Simulation summary

chromic fluoride (CrF3) in R-3c, #167 was studied in DFT (r2SCAN), where its maximum local spin moment equals 2.863 Bohr magnetons. In the lab, it shows an ordered moment of 3 μB (for Cr, 4.2 K). Within optB88-vdW, a substitutional chlorine impurity at the bromine site (Cl_Br) in beryllium dibromide (BeBr2) in Ibam, #72 (substitution level 1/20) is found to have a calculated largest Eg near the Fermi energy of 5.231 eV and a calculated occupied-unoccupied gap of 5.231 eV. Within DFT (PBEsol), a substitutional boron impurity at the carbon site (B_C) (4-fold site) in a sheet of C2Pb3Si (substitution level 1/8) is found to have a unit cell dimension a of 3.333 angstrom, a thickness t measured between outermost atomic centres of 9.415 angstrom, a mean distance between the dopant and its 4 nearest neighbours of 2.356 angstrom and a change in the in-plane area per atom of -1.236 %. A substitutional aluminum impurity at the tin site (Al_Sn) in Nb6InSn intermetallic in Pm-3, #200 (substitution level 1/4) was studied in DFT (PBE) (remark: doubtful: the average over energy may be far from the value at the Fermi level itself, and can even change the other way), where its electronic density of states near the Fermi level (within about 0.4 eV) equals 1.233 states/eV per atom. AgAu3 in Pm-3m was studied in PET-OMAD-S (machine-learned potential), where its arithmetic mean of the Voigt and Reuss shear moduli equals 28.39 GPa, its E_Hill equals 79.97 GPa and its mixing enthalpy (reference states: Ag and Au, both in space group Fm-3m) equals -42.84 meV per atom. Within hybrid DFT (HSE06), Mg substituting for Al in Ga2AlP2As in P3m1 (1 in 4) is found to have a calculated largest Eg near the Fermi energy of 1.810 eV and a calculated occupied-unoccupied gap of 0.000 eV. A 2D sheet of In2SeTe in R3m, #160 (3 ML) was studied in PBE+D3(BJ), where its average nearest-neighbor distance ⟨dNN⟩ equals 2.755 angstrom, its thickness t measured between outermost atomic centres equals 22.44 angstrom and its mean interlayer spacing ⟨d⟩ equals 8.480 angstrom. A (001)-oriented surface of InGaBi2 intermetallic in P42/nmc, #137 (thickness t = 19.7 Å) was studied in PW91, where its calculated band gap equals 0.0 eV. Within DFT (PBEsol), a neutral vacant oxygen site (Vac_O) in corundum-type diindium trioxide in R-3c, #167 (supercell of 30 atoms) is found to have a mean outward displacement of first-shell atoms from the defect site of -0.072 angstrom and a displacement d_max of the most displaced host atom of 0.234 angstrom. A 2D sheet of BiSbSe4Sn was studied in DFT (PBE) (remark: doubtful), where its electron affinity (EA) equals 5.0 eV. A (10-10)-oriented surface of CdHg3S3Se3Zn2 in P31m, #157 (thickness t = 6.2 Å) was studied in DFT (PBEsol), where its calculated minimum direct band gap equals 1.708 eV. Within HSE06@PBE, a 2D sheet of Bi2S3Sb2Te3 in C2/m, #12 (1 ML) is found to have an electron affinity (EA) of 4.5 eV. The (11-20) surface of MgSnN2 in R3m (3.4 Å film) was studied in PET-OMAD-S (machine-learned potential), where its surface energy equals 1.3 J/m2. Within MACE-MPA-0+D3(BJ) (machine-learned potential), InAlO3 (indium aluminum oxide) in R3c, #161 is found to have a bulk modulus B of 173 GPa. MgZnO2 (magnesium zinc oxide) in C2/m, #12 was studied in DFT (PBE), where its unit cell dimension a equals 10.08 angstrom, its b equals 3.039 angstrom and its lattice parameter c equals 5.251 angstrom. Al3AsGaP3 in Cm, #8 ((001) biaxial strain ε∥ = -1%, ordered-cell indexing) was studied in hybrid DFT (HSE06), where its calculated largest Eg near the Fermi energy equals 2.031 eV and its calculated occupied-unoccupied gap equals 2.031 eV. TlInS2-III in P63/mmc was studied in DFT (PBEsol), where its mean atomic volume equals 23 Å3/atom. Experiment gives TlInS2 (P63/mmc) a volume of 23.43 Å³/atom (diffraction). Within DFT (PBEsol), a (11-20)-oriented surface of CrMnTe2 (chromium manganese telluride) in P-3m1, #164 (thickness t = 8.2 Å) is found to have a work function of 4.3 eV. Within optB88-vdW, Sn substituting for Ge (site 2 of 3) in W4Ge3Si5 in Amm2 (1 in 6) is found to have an electronic density of states near the Fermi level (within about 0.4 eV) of 0.194 states/eV per atom. Within HSE06@PBE, a 2D sheet of P-aurous bromide (1 ML) is found to have a calculated minimum direct band gap of 2.923 eV. Within PBE+D3(BJ), a substitutional phosphorus impurity at the selenium site (P_Se) (site 2 of 3) in Ga4SSe3 in P3m1, #156 (substitution level 1/12) (remark: doubtful) is found to have a net μ_spin per cell of 0.221 Bohr magnetons and a maximum local spin moment of 0.028 Bohr magnetons. A (100)-oriented surface of YSc4N5 (yttrium scandium nitride) in C2/m, #12 (thickness t = 9.4 Å) was studied in DFT (PBE), where its electron affinity (EA) equals 3.1 eV. The (010) surface of AlB2N3 in Cc (4.0 Å film) was studied in HSE06@PBE, where its electron affinity (EA) equals 2.8 eV. Within DFT (PBE), the (110) surface of InTe in Fm-3m (20.0 Å film) is found to have a work function of 4.3 eV. Within DFT (PBEsol), the (010) surface of VCoCu in Imm2 (3.5 Å film) is found to have a work function of 4.6 eV. A neutral phosphorus-on-aluminum antisite defect (P_Al) (3-fold site) in Al2NP in P3m1, #156 (supercell of 36 atoms) was studied in mBJ (remark: doubtful), where its net μ_spin per cell equals 0.444 Bohr magnetons and its maximum local spin moment equals 0.250 Bohr magnetons. A sheet of Sn2ScBiSb2Te8 was studied in DFT (PBE) (remark: doubtful: it includes the strain energy of another functional's geometry), where its mixing energy relative to isostructural SnBiSbTe4 and SnScSbTe4 sheets equals 2.239 meV per atom. Within DFT (PBE), WMoGe2Si2 in Amm2 is found to have a formation energy from the elements of -0.2 eV per atom. Within DFT (PBEsol), a (111)-oriented surface of NiCu2 intermetallic in Fm-3m, #225 (thickness t = 12.7 Å) (remark: doubtful: it includes the strain energy of another functional's geometry) is found to have a surface energy of 1.2 J/m2. Within DFT (PBEsol), a (11-20)-oriented surface of hexagonal close-packed metallic silver (thickness t = 7.2 Å) is found to have an average nearest-neighbor distance ⟨dNN⟩ of 2.769 angstrom, a geometric slab thickness excluding atomic radii of 5.540 angstrom and a smallest interatomic separation of 2.769 angstrom. Within SevenNet-0 (machine-learned potential), a neutral yttrium-on-cobalt antisite defect (Y_Co) in YScCo4B4 (yttrium scandium cobalt boride) in P4/mmm, #123 (40 atoms per supercell, pure elements as reference) is found to have a defect formation enthalpy ΔHf of 3.1 eV. Within DFT (PBEsol), InGaAl2O6 (indium gallium aluminum oxide) in Cm, #8 is found to have an average distance d_avg from Ga to the 6 nearest atoms of 2.032 angstrom and an average distance d_avg from In to the 6 nearest atoms of 2.149 angstrom.